First-principles data

According to r²SCAN+rVV10, Ba2Bi3 (space group Immm, no. 71) has an average Ba vibrational frequency ωav of 76 cm⁻¹ and an average Bi vibrational frequency ωav of 59 cm⁻¹.

At the r2SCAN meta-GGA level, Nb3AsTe3 (space group P63/m, no. 176) shows a ρa(300 K) of 220 μΩ·cm and a ρ (I ∥ c) at 300 K of 78 μΩ·cm.

At the r2SCAN meta-GGA level, CuAlGeS4 (space group I-4, no. 82) (T = 300 K) shows a phonon frequency at 50% of cumulative κ_lat (grain size 100 nm) of 57 cm⁻¹ and a phonon frequency at 90% of cumulative κ_lat (grain size 100 nm) of 88 cm⁻¹.

At the r²SCAN+U level, Fr2Ti2O5 (space group C2/m, no. 12) shows a formation energy per atom of -2.83 eV atom⁻¹.

At the PBEsol+SOC level, L12 ScIr3 shows a resistivity ρ at 300 K of 24.0 μΩ·cm.

According to r²SCAN+SOC, positive charge carriers (holes) in BiGeTe3 (space group P-31m, no. 162) (remark: The undoped crystal's own electrons and holes change the coefficient by 10 μV/K or more up to 10¹⁸ per cm³ at 300 K, up to 10¹⁹ at 600 K and up to 10²⁰ at 900 K, and the second set's often at heavier doping and lower temperature too. Those values, of which some even have their sign reversed, hang on the gap, and on giving electrons and holes the same relaxation time. r2SCAN usually makes a gap too narrow. HSE06 gives these bands a gap of 0.08 eV) has a maximum power factor divided by relaxation time at 300 K of 7.9 ×10¹⁰ W/(m K² s), a maximum power factor divided by relaxation time at 600 K of 24 ×10¹⁰ W/(m K² s) and a maximum power factor divided by relaxation time at 900 K of 42 ×10¹⁰ W/(m K² s).

According to r²SCAN+rVV10, BaSb (space group P-62m) has a one-dimensional rms displacement of Ba atoms at 298 K of 0.116 Å and a one-dimensional rms displacement of Sb atoms at 298 K of 0.119 Å.

At the HSE06+SOC level, positive charge carriers (holes) in löllingite-type RuAs2 shows a S at carrier concentration 1e+18 cm⁻³ and T = 300 K of 481 μV K⁻¹, a S at carrier concentration 1e+19 cm⁻³ and T = 300 K of 289 μV K⁻¹, a S at carrier concentration 1e+20 cm⁻³ and T = 300 K of 137 μV K⁻¹ and a S at carrier concentration 1e+21 cm⁻³ and T = 300 K of 67 μV K⁻¹.

At the r²SCAN+U level, ZnNiP2O7 (space group P-1, no. 2) shows a one-dimensional rms displacement of Zn atoms at 298 K of 0.086 Å, a one-dimensional rms displacement of Ni atoms at 298 K of 0.074 Å, a one-dimensional rms displacement of P atoms at 298 K of 0.064 Å and a one-dimensional rms displacement of O atoms at 298 K of 0.083 Å.

According to r²SCAN+SOC, AgIrS2 (space group P21/m) (remark: The undoped crystal's own electrons and holes change the coefficient by 10 μV/K or more up to 10¹⁸ per cm³ at 900 K, and the second set's often at heavier doping and lower temperature too. Those values hang on the gap, and on giving electrons and holes the same relaxation time. r2SCAN usually makes a gap too narrow. HSE06 gives these bands a gap of 1.82 eV) has a relaxation-time-normalized electrical conductivity of the undoped crystal along its most conductive axis at 600 K of 0.00076 ×10¹⁸ per Ω m s, a relaxation-time-normalized electrical conductivity of the undoped crystal along its most conductive axis at 900 K of 0.040 ×10¹⁸ per Ω m s, a σ2/τ (undoped, 600 K) of 0.00062 ×10¹⁸ per Ω m s, a σ2/τ (undoped, 900 K) of 0.035 ×10¹⁸ per Ω m s, a relaxation-time-normalized conductivity at 600 K (undoped, third-highest principal value) of 0.00056 ×10¹⁸ per Ω m s and a relaxation-time-normalized conductivity at 900 K (undoped, third-highest principal value) of 0.031 ×10¹⁸ per Ω m s.

At the r²SCAN+U level, KW3Cl9 (space group P-31m) (remark: without LO-TO splitting) shows an ω_max(Γ) of 338 cm⁻¹.

At the r²SCAN+SOC level, mobile electrons in Mg6SiO8 (space group Fm-3m, no. 225) shows a S at carrier concentration 1e+18 cm⁻³ and T = 900 K of -518 μV K⁻¹, a S at carrier concentration 1e+19 cm⁻³ and T = 900 K of -321 μV K⁻¹ and a S at carrier concentration 1e+20 cm⁻³ and T = 900 K of -142 μV K⁻¹.

At the HSE06+SOC level, mobile electrons in Si2BP (space group I-42d, no. 122) shows a S at carrier concentration 1e+18 cm⁻³ and T = 300 K of -443 μV K⁻¹, a S at carrier concentration 1e+19 cm⁻³ and T = 300 K of -254 μV K⁻¹, a S at carrier concentration 1e+20 cm⁻³ and T = 300 K of -105 μV K⁻¹ and a S at carrier concentration 1e+21 cm⁻³ and T = 300 K of -26 μV K⁻¹.

At the r²SCAN+U level, inverse weberite MnFeF5·2H2O shows a dν/dP of the highest-wavenumber mode of -10.2 cm-1/GPa, a Grüneisen parameter of the highest-frequency mode of -0.15, a min. Grüneisen γ (modes ≥ 50 cm-1) of -2.6 and a bulk modulus B of 54 GPa.

At the r2SCAN meta-GGA level, Mg3P2 (space group P42/nmc, no. 137) (T = 300 K) shows a phonon frequency below which 50% of the heat is carried of 65 cm⁻¹ and a phonon frequency below which 90% of the heat is carried of 137 cm⁻¹.

At the HSE06+SOC level, electrons in CaCu2S2 (space group P-3m1) shows a S at carrier concentration 1e+18 cm⁻³ and T = 900 K of -470 μV K⁻¹, a S at carrier concentration 1e+19 cm⁻³ and T = 900 K of -280 μV K⁻¹ and a S at carrier concentration 1e+20 cm⁻³ and T = 900 K of -148 μV K⁻¹.

At the r²SCAN+rVV10 level, CoCrS2 (space group P-4m2, no. 115) (T = 300 K) (remark: metallic, and in good metals electrons carry most of the heat; the lattice part leaves out scattering by electrons, so may be too high) shows a phonon thermal conductivity in the a direction inside one 100 nm grain of 16 W/mK, a lattice thermal conductivity along the b axis within a single 100 nm grain of 16 W/mK and an intragrain lattice thermal conductivity along c for a grain size of 100 nm of 1.4 W/mK.

At the HSE06+SOC level, mobile electrons in Y2SnSe4 (space group C2/m, no. 12) shows a S at carrier concentration 1e+18 cm⁻³ and T = 900 K of -668 μV K⁻¹, a S at carrier concentration 1e+19 cm⁻³ and T = 900 K of -474 μV K⁻¹, a S at carrier concentration 1e+20 cm⁻³ and T = 900 K of -278 μV K⁻¹ and a S at carrier concentration 1e+21 cm⁻³ and T = 900 K of -101 μV K⁻¹.

At the r²SCAN+SOC level, mobile electrons in Ba2ZnTeO6 (space group R-3m, no. 166) shows a S at carrier concentration 1e+18 cm⁻³ and T = 600 K of -471 μV K⁻¹, a S at carrier concentration 1e+19 cm⁻³ and T = 600 K of -277 μV K⁻¹ and a S at carrier concentration 1e+20 cm⁻³ and T = 600 K of -113 μV K⁻¹.

At the r²SCAN+U level, NiSO4 (space group Pmn21, no. 31) (T = 300 K) shows a force from third-order IFCs as % of that from second-order IFCs at classical thermal displacements of 13, a four-phonon share of heat-carrying phonon scattering in per cent of 6 and a 100 × κC/(κP + κC) of 3.

At the r2SCAN meta-GGA level, MnInCrS4 (space group Imma, no. 74) (T = 600 K) shows a phonon frequency at 50% of cumulative κ_lat (grain size 100 nm) of 56 cm⁻¹ and a phonon frequency at 90% of cumulative κ_lat (grain size 100 nm) of 192 cm⁻¹.

At the r²SCAN+U and HSE06 level, calcite-type CrBO3 shows an optical permittivity ε_opt of 4.06, a phonon contribution to the static permittivity of 3.83, a refraction index of 2.02, an optical birefringence of 0.091, a sub-bandgap reflectance of 0.113 and an electronic polarisability of 5.23 Å³ per formula unit.

According to r²SCAN+SOC, positive charge carriers (holes) in MgHfNi2Bi2 (space group I-42d, no. 122) (remark: The undoped crystal's own electrons and holes change the coefficient by 10 μV/K or more up to 10¹⁸ per cm³ at 300 K, up to 10¹⁹ at 600 K and up to 10²⁰ at 900 K, and the second set's often at heavier doping and lower temperature too. Those values hang on the gap, and on giving electrons and holes the same relaxation time. HSE06 gives these bands a gap of 0.26 eV) has a maximum power factor divided by relaxation time at 300 K of 5.6 ×10¹⁰ W/(m K² s), a maximum power factor divided by relaxation time at 600 K of 19 ×10¹⁰ W/(m K² s) and a maximum power factor divided by relaxation time at 900 K of 40 ×10¹⁰ W/(m K² s).

According to r2SCAN meta-GGA, La3Re2O10 (space group C2/m) has a V/N of 13.3 Å³ per atom. Experiment gives it a volume of 13.31 Å³/atom (diffraction).